Computed values

According to r2SCAN, against HSE06's band edges, Mg_i in AlGa7O12 (P-1) has a deepest defect transition level, from the nearer of the VBM and CBM of 0.55 eV.

According to r2SCAN+rVV10, the (110) surface plane of half-Heusler RhZrSb has an ionization potential of 4.2 eV.

At the hybrid DFT (HSE06) level, Sc2Mg2CaO6 (Cmcm) shows a calculated direct band gap of 5.56 eV.

At the r2SCAN+rVV10 level, Ca2P6O17 (P21) shows a heat of formation of -2.6 eV/atom.

According to r2SCAN+U, Mn2Ni3Li5O10 (P-1) has a bulk modulus of 142 GPa.

At the DFT (r2SCAN) level, Ni3B (Pnma) shows a Wulff shape elongation of 1.02, a flatness of the Wulff construction of 1.07, a relative area of the most exposed facet family in the Wulff construction of 13 %, a weighted surface energy γ̄ (Wulff shape) of 2.538 J m⁻², an energy of formation of a 5 nm nanocrystal of -0.063 eV/atom and a particle sphericity from the Wulff construction of 0.97.

At the DFT (r2SCAN) level, wolframite-type WMnO4 shows a cell volume per atom of 11 Å3/atom. Experimentally, it has a volume of 11.58 Å³/atom (diffraction).

According to DFT (r2SCAN), ZrHf2Si2 (Pmc21) (slab: large) has a DFT-r2SCAN adsorption energy of atomic fluorine of -2.969 eV.